Computed values

When rhombohedral LaMn$_6$GaSi$_5$ (space group R3m) is calculated with a learned potential, which relaxed it where DFT didn't, the volume, as a learned potential alone relaxes it is 14.85 Å³ per atom, the formation energy, as a learned potential alone relaxes it is -0.260 eV per atom and the energy above rivals, as a learned potential alone relaxes it is 177 meV per atom.

When Ni5Ta2S10 (space group P2/m) is calculated with PBE, the magnetic moment is 0.0 μB per atom.

We ran r²SCAN+U on monoclinic Ba$_2$UHfO$_6$ (space group C2/m) and found that its volume is 16 Å³ per atom.

When CsMnTe2 (space group I-4m2) is calculated with PBE, the formation energy is -0.5 eV per atom.

When K2PdAs2 (space group Cmcm) is calculated with PBE, the volume is 28 Å³ per atom.

When DyAu₈In (space group P4/m) is calculated with PBE, the shear modulus is 18.4 GPa and the Young's modulus is 52 GPa.

We ran r2SCAN on orthorhombic HfTa$_5$SnSb (space group Pmm2) and found that its density is 14.56 g/cm³, its cohesive energy is 6.61 eV/atom and its states at Fermi level is 1.07 per eV per atom.

We ran r²SCAN+rVV10 on cubic Rb$_2$SbCl$_6$ (space group Fm$\bar{3}$m) and found that its density is 3.31 g/cm³, its energy above competing phases is -10 meV/atom, its cohesive energy is 3.02 eV/atom and its states at Fermi level is 0.39 per eV per atom.

When monoclinic NiCo$_3$S$_4$ (space group C2) is calculated with r2SCAN, the formation energy is -0.5 eV per atom.

We ran DD-r²SCANH with spin-orbit coupling on cubic cesium silicofluoride (Cs$_2$SiF$_6$) (space group Fm$\bar{3}$m) and found that its computed band gap is 13.3 eV.

When tetragonal Cs$_2$MgHgF$_6$ (space group P4/mmm) is calculated with HSE06, the computed least direct gap is 4.90 eV.

We ran PBE on trigonal Cr$_2$NbO$_6$ (space group P312) and found that its formation energy is -2.1 eV per atom.

We ran r2SCAN on cubic barium iron tantalate (Ba$_2$FeTaO$_6$) (space group Fm$\bar{3}$m) and found that its formation energy is -2.9 eV per atom.

We ran r2SCAN on trigonal rubidium hexafluorogermanate (Rb$_2$GeF$_6$) (space group P$\bar{3}$m1) and found that its computed band gap is 7.2 eV.

When cubic CoBe$_5$ (space group F$\bar{4}$3m) is calculated with r2SCAN, the bulk modulus is 154 GPa.

When orthorhombic dicesium disulfide (Cs$_2$S$_2$) (space group Immm) is calculated with r²SCAN+rVV10, the computed least direct gap is 2.15 eV.

When L21 Ru$_2$VGa is calculated with PBE, the formation energy is -0.5 eV per atom.

We ran r2SCAN on monoclinic SrAuN (space group C2/m) and found that its largest atomic moment is 0.28 μB, its magnetisation is 0.00 T, its size of the spin polarisation at Fermi level is 0.0 % and its lead of parallel spins over the best other order is -46 meV per magnetic atom.

When monoclinic scandium oxide fluoride is calculated with HSE06, the volume is 11 Å³ per atom. As measured, it has a volume of 11.46 Å³/atom (diffraction).

When cubic caesium silver iron chloride (Cs$_2$AgFeCl$_6$) (space group Fm$\bar{3}$m) is calculated with r²SCAN+U, the magnetic moment is 0.0 μB per atom.

We ran r2SCAN on hexagonal BaCdTl (space group P6$_3$/mmc) and found that its density is 7.47 g/cm³, its energy above competing phases is 11 meV/atom, its cohesive energy is 2.17 eV/atom and its states at Fermi level is 0.57 per eV per atom.

We ran PBE on rhombohedral Ca$_3$Tm$_2$S$_5$ (space group R$\bar{3}$m) and found that its volume is 22 Å³ per atom.

We ran r²SCAN+U on cubic Ac$_2$FeAlO$_6$ (space group Fm$\bar{3}$m) and found that its magnetic moment is 0.0 μB per atom.

When cubic cesium hexachlororhenate(IV) (Cs$_2$ReCl$_6$) (space group Fm$\bar{3}$m) (spins: c) is calculated with r²SCAN with spin-orbit coupling, the inversion energy by r2SCAN (negative if inverted) is 1.82 eV.